According to optB86b-vdW, the Ta-Ni-Pt compound Ta6NiPt3 (#38) has a V/N of 16.5 A^3/atom.
According to mBEEF, the gallium aluminum oxide GaAlO2 (#166) (under uniaxial strain of +2.4% in the [1-100] direction) has a V/N of 10.5 A^3/atom.
At the rigid-ion Morse (force field) level, the magnesium zinc oxide MgZn2O3 (#156) shows a V/N of 11.8 A^3/atom.
According to DFT (r2SCAN), KYS2 (R-3m) has a V/N of 25.9 A^3/atom. In the lab, KYS2 (R-3m) shows a volume of 25.54 Å³/atom (293 K, diffraction).
According to SevenNet-0 (machine-learned potential), Zr6AlGa2N3 (C2/m) has a V/N of 16.6 A^3/atom.
At the PET-OMat-S (machine-learned potential) level, CoPdSi2 (Pmc21) shows a V/N of 13.3 A^3/atom.
According to GFN1-xTB (tight binding), Ge1 Si3 (#12) has a V/N of 22.5 A^3/atom.
According to MS1, C1 Hf1 N3 Ti3 (#99) has a V/N of 10.3 A^3/atom.
According to WC, Au2 Cd1 S3 Sn1 Te1 (#8) has a V/N of 25.3 A^3/atom.
At the DFT (PBEsol) level, B3 In1 P3 Sb1 (#160) shows a V/N of 16.0 A^3/atom.
According to hybrid DFT (HSE06), Zr3Ti6CN2 (C2/m) has a V/N of 15.2 A^3/atom.
At the DFT (r2SCAN) level, the tungsten tantalum carbide W3Ta2C5 (#187) shows a V/N of 10.8 A^3/atom.